Calculated properties

trigonal Pt6GeSi2 (space group P31m, No. 157), at a pressure of 8 GPa by GGA-PBE -> theoretical energy gap 0.00 eV
monoclinic ZrPdS4 (space group P2/m, No. 10) by revTPSS (remark: doubtful: the gap is so narrow that the bands may be crossed or inverted) -> theoretical energy gap 0.12 eV
Mg3Cd4SeTe6 (space group Cm) by LAK -> theoretical energy gap 2.04 eV
rhombohedral sodium indate (NaInO2) (space group R-3m, No. 166), under biaxial strain of +2.4% in the (0001) plane by GW (G₀W₀@PBE) -> theoretical energy gap 2.97 eV; vs experiment: unstrained NaInO2 (rhombohedral delafossite, R-3m): band gap 3.9 eV (powder, diffuse reflectance spectroscopy)
2H-SiGe by LDA -> theoretical energy gap 0.32 eV; vs experiment: Si0.5Ge0.5 (alloy, amorphous): optical gap 1.45 eV (film, hydrogenated a-Si,Ge:H, about 50 at.% Ge, glow discharge, Tauc plot)
monoclinic TiC3O8 (space group C2, No. 5) by GGA-PBEsol -> theoretical energy gap 2.55 eV
cubic TiGe (space group F-43m, No. 216), constrained to the SnGe lattice by HSE -> theoretical energy gap 0.89 eV
monoclinic GaAlO3 (space group P21, No. 4) by GW (G₀W₀@PBE) -> theoretical energy gap 5.98 eV; vs experiment: GaAlO3 (alloy, R-3c): band gap 6.45 eV (film, XPS energy-loss onset)
L21 MnNi2Ge by GGA-PBE -> theoretical energy gap 0.00 eV
trigonal W2SeTe3 (space group P3m1, No. 156), ε = -4.5% along [1-100], all other strain components zero by HSE06@PBE -> theoretical energy gap 1.07 eV
rhombohedral TaSTe (space group R3m, No. 160), constrained to the ReSTe lattice by r²SCAN+D3(BJ) -> theoretical energy gap 0.00 eV
hexagonal W3MoS8 (space group P-6m2, No. 187), under biaxial strain of +0.75% in the (0001) plane by PBE+D3(BJ) -> theoretical energy gap 0.79 eV; vs experiment: Mo0.25W0.75S2 (alloy, P63/mmc): optical gap 1.9 eV (1 layer, reflectance contrast at room temperature)
trigonal TiSeTe (space group P-3m1, No. 164) by PBE+D3(BJ) -> theoretical energy gap 0.00 eV
tetragonal YbNi2SiGe (space group I4mm, No. 107), under +2.25% shear between [100] and [001] by r²SCAN (remark: 4f levels left out) -> theoretical energy gap 0.00 eV
trigonal Ge2As2Te5 (space group P-3m1, No. 164), under biaxial strain of +1.6% in the (0001) plane by HSE06@PBE (remark: doubtful: the step to a band edge, which was taken from another method's bands, may not hold here) -> theoretical energy gap 0.47 eV
orthorhombic lanthanum tantalate, biaxially strained by +1.5% in the (001) plane, cell otherwise fixed by LDA -> theoretical energy gap 3.22 eV
monoclinic Ga3AlAs3Bi (space group Pm, No. 6) by mBJ -> theoretical energy gap 0.00 eV
monoclinic BAlN2 (space group Cm, No. 8) by HSE06@PBE -> theoretical energy gap 5.64 eV
orthorhombic CoPtPAs (space group Pmm2, No. 25) by TPSS -> theoretical energy gap 0.00 eV
Cu2CN2 (space group I4/mmm), -2.25% biaxial strain in the (100) plane by GGA-PBEsol -> theoretical energy gap 0.24 eV
cubic Ga4Sb3As (space group P-43m, No. 215), uniaxially strained by -2% along [001] by PBE+D3(BJ) -> theoretical energy gap 0.00 eV; vs experiment: unstrained GaAs0.25Sb0.75 (alloy, F-43m): band gap 0.68 eV (polycrystal, 300 K, optical)
orthorhombic GeSi2O6 (space group C222, No. 21) by HSE06@PBE -> theoretical energy gap 6.38 eV
monoclinic sodium tetrahydroxyborate (NaH4BO4) (space group P21/c, No. 14), at a pressure of 1 GPa by PBE+D3(BJ) -> theoretical energy gap 5.25 eV
B2 ScRu (space group Pm-3m, No. 221), at a pressure of 2 GPa by TPSS -> theoretical energy gap 0.00 eV